DFT results

DD-RSH-CAM gives ordered Cd0.2Zn0.8S (I-4) a calculated Eg (DD-RSH-CAM) of 3.75 eV. In the lab, Cd0.2Zn0.8S (alloy, F-43m) shows a band gap of 3.25 eV (film, 190 nm, optical absorption).
r2SCAN meta-GGA gives cubic Laves phase YbNi2 a net magnetization of 0.21 Bohr magnetons per atom.
r2SCAN meta-GGA gives SrPbSiO4 (P2_12_12_1) a formation enthalpy of -2.70 eV/atom.
G0W0 with spin-orbit coupling gives ordered Mg0.5Cd0.5Se (P-4m2) a calculated bandgap energy of 2.91 eV.
r2SCAN meta-GGA gives CaPtAl3 (I4mm) a formation enthalpy of -0.75 eV/atom.
r2SCAN meta-GGA predicts that Ac2HgS4 (C2/m) has a bulk elastic modulus of 43 GPa.
vdW-DF3-opt2 predicts that 3R-tantalum disulfide has a formation enthalpy of -1.14 eV/atom. In the lab, TaS2 (P63/mmc) shows a formation enthalpy of -354 kJ/mol (powder, Kubaschewski's thermochemical tables).
r2SCAN+rVV10 predicts that Cu2ZnSiSe4 (Pc) has a net magnetization of 0.00 Bohr magnetons per atom.
r2SCAN+rVV10 predicts that sodium thioarsenite (Na3AsS3) (P2_13) has a volume of 21.7 Å^3/atom. Measurements on Na3AsS3 (P213) find a volume of 22.45 Å³/atom (diffraction).
r2SCANh predicts that Ag40InSb7S32 (Cm) has a calculated bandgap energy of 1.53 eV.
r2SCAN meta-GGA gives BaMg2O3 (Immm) a vertical energy gap from the conduction band edge to the next band up of 2.23 eV, a minimum energy spacing between the highest and second-highest valence bands near the band edge of 0.41 eV, a smallest principal effective mass of holes of 0.63 m0, an effective hole mass mh* along the direction of largest mass of 2.74 m0, a depth of the highest opposite-spin valence state below the valence band maximum of 0.00 eV and a separation ΔE between the top valence band and the next lower band at the hole band edge of 0.49 eV.
r2SCAN meta-GGA predicts that TbRuCu (Imma) (remark: 4f moments left out) has a net magnetization of 0.00 Bohr magnetons per atom.
r2SCAN meta-GGA gives Ce2Ga3Sn3 (Pmmm) a specific surface energy of the easiest face in its most favourable termination of 0.60 J/m^2 and an electron work function for the energetically most favorable surface orientation and termination of 3.79 eV.
the study of adsorption in HSE06 (starting from r2SCAN+rVV10's structures) predicts that the (001) surface of AgCuSiTe3 (P21/m) has a H adsorption energy (HSE06) of -0.097 eV, an E_ads of CO (HSE06) of -0.01 eV and a HSE06 adsorption energy of H relative to that of CO of -0.09 eV.
r2SCAN meta-GGA predicts that molybdenum disulfide (MoS2) (P6_3/mmc) has a net magnetization of 0.00 Bohr magnetons per atom.
r2SCAN meta-GGA gives Li at infinite dilution in Nb4GaC2 (Cmcm) a lithium heat of solution of 0.76 eV, a Li dissolution enthalpy under solute-saturated conditions of 1.03 eV and a Li-induced volume change per dopant atom of -1.7 Å^3.